Tm2ZrO5 (space group Cmcm)
functional: r2SCAN0
remark: 4f levels left out
calculated least direct gap: 7.04 eV

Li<sub>2</sub>Ag<sub>4</sub>PbBr<sub>8</sub> (space group P-3m1)
functional: HSE06
calculated least direct gap: 3.11 eV

Ge2SiTe3 (space group P3m1)
functional: HSE06
calculated least direct gap: 0.78 eV

Ba<sub>5</sub>Nb<sub>2</sub>O<sub>9</sub> (space group P6<sub>3</sub>/mmc)
functional: HSE06
calculated least direct gap: 0.76 eV
density: 5.75 g/cm³
energy above competing phases: 37 meV/atom

SiO2 (space group I-42d)
functional: HSE06
calculated least direct gap: 7.47 eV
experimental value: SiO2 (P42/mnm): optical gap 8.75 eV (single crystal, 290 K, optical absorption threshold)

YScH2O2 (space group I-42d)
functional: r²SCAN
calculated least direct gap: 3.94 eV

Pt<sub>2</sub>HfO<sub>6</sub> (space group P4<sub>2</sub>/mnm)
functional: HSE06
calculated least direct gap: 2.36 eV

LiAlW<sub>2</sub>Si<sub>3</sub>N<sub>8</sub> (space group Cm)
functional: HSE06
calculated least direct gap: 2.31 eV
calculated band gap with spin-orbit coupling: 2.22 eV

MgZnTe<sub>3</sub> (space group Pnma)
functional: HSE06
calculated least direct gap: 1.97 eV

CsTlIn2O4 (space group I-4)
functional: HSE06
calculated least direct gap: 3.82 eV

AgB<sub>3</sub>O<sub>5</sub> (space group Pna2<sub>1</sub>)
functional: r²SCAN
calculated least direct gap: 3.35 eV

Ba3Nb5O14N (space group Pc)
functional: r2SCANh
calculated least direct gap: 2.22 eV
calculated band gap with spin-orbit coupling: 2.20 eV
density: 5.71 g/cm³
energy above competing phases: 35 meV/atom

sodium sulfite (space group P-3)
functional: HSE06
calculated least direct gap: 6.65 eV

ZnGaAlHfN<sub>4</sub> (space group I-4)
functional: HSE06
calculated least direct gap: 4.19 eV
density: 6.79 g/cm³
energy above competing phases: 95 meV/atom

W<sub>8</sub>Mo<sub>3</sub>Te<sub>6</sub>S<sub>16</sub> (space group P321)
functional: HSE06+D3
calculated least direct gap: 1.21 eV
calculated band gap with spin-orbit coupling: 1.15 eV
density: 7.93 g/cm³
energy above competing phases: 33 meV/atom

CsCuGeTe<sub>3</sub> (space group C222<sub>1</sub>)
functional: r2SCAN+rVV10
calculated least direct gap: 0.97 eV

K<sub>4</sub>Mg<sub>2</sub>ZrTiSi<sub>4</sub> (space group P-42m)
functional: HSE06
calculated least direct gap: 1.10 eV

cadmium telluride
functional: HSE06+D3
calculated least direct gap: 1.69 eV
density: 5.96 g/cm³
energy above competing phases: -250 meV/atom
experimental value: band gap 1.5 eV (zinc blende), density 5.8569 g/cm³ (sphalerite, 298 K, X-ray density)

ordered Hf<sub>0.5</sub>Ti<sub>0.5</sub>O<sub>2</sub> (space group P2<sub>1</sub>2<sub>1</sub>2)
functional: HSE06
calculated least direct gap: 4.37 eV
calculated band gap with spin-orbit coupling: 4.37 eV
experimental value: Hf0.5Ti0.5O2 (orthorhombic, Pbcn): optical gap 3.42 eV (film, annealed, indirect allowed transition, XPS Hf:Ti 0.38:0.62, optical absorption)

Ba<sub>2</sub>Sn<sub>3</sub>O<sub>8</sub> (space group C2/m)
functional: HSE06
calculated least direct gap: 4.40 eV

YZr<sub>2</sub>Co<sub>2</sub>NiSb<sub>3</sub> (space group Imm2)
functional: HSE06
calculated least direct gap: 1.55 eV

ordered Hg<sub>0.5</sub>Zn<sub>0.5</sub>As<sub>2</sub> (space group Pc)
functional: HSEsol
calculated least direct gap: 1.26 eV
calculated band gap with spin-orbit coupling: 1.20 eV
density: 6.37 g/cm³
energy above competing phases: 9 meV/atom

Ba6Gd2W3O18 (space group R-3)
functional: HSE06
calculated least direct gap: 4.16 eV

La<sub>3</sub>BiO<sub>3</sub>Se<sub>3</sub> (space group R-3m)
functional: HSE06
calculated least direct gap: 1.80 eV
calculated band gap with spin-orbit coupling: 0.95 eV

Ca<sub>3</sub>HgTi<sub>4</sub>O<sub>12</sub> (space group P4<sub>2</sub>mc)
functional: r2SCANh
calculated least direct gap: 2.83 eV
calculated band gap with spin-orbit coupling: 2.78 eV
density: 5.25 g/cm³
energy above competing phases: 19 meV/atom

Sn<sub>4</sub>Si<sub>2</sub>Se<sub>3</sub>S<sub>5</sub> (space group P1)
functional: r2SCAN+rVV10
calculated least direct gap: 1.89 eV

beta-manganese sulfide
functional: HSEsol
calculated least direct gap: 3.30 eV
density: 3.38 g/cm³
energy above competing phases: -111 meV/atom
experimental value: density 3.3 g/cm³ (β)

MgZr<sub>4</sub>N<sub>6</sub> (space group C2/m)
functional: HSE06
calculated least direct gap: 1.75 eV
calculated band gap with spin-orbit coupling: 1.63 eV
density: 5.60 g/cm³
energy above competing phases: 23 meV/atom

CaLu<sub>2</sub>O<sub>4</sub> (space group Fd-3m)
functional: HSEsol
calculated least direct gap: 5.48 eV
density: 7.33 g/cm³
energy above competing phases: 36 meV/atom
experimental value: CaLu2O4 (CaFe2O4 type, Pnma): density 8.09 g/cm³ (single crystal, X-ray diffraction)

yttrium niobate (space group P2/c)
functional: HSE06
calculated least direct gap: 5.34 eV
calculated band gap with spin-orbit coupling: 4.97 eV
experimental value: YNbO4 (monoclinic fergusonite, C2/c): band gap 4.55 eV (powder, UV-vis diffuse reflectance)

TiSnO<sub>3</sub> (space group R3m)
functional: r2SCANh
calculated least direct gap: 2.70 eV
density: 5.69 g/cm³
energy above competing phases: 133 meV/atom

GeRuO<sub>4</sub> (space group Cmmm)
functional: HSE06
calculated least direct gap: 1.93 eV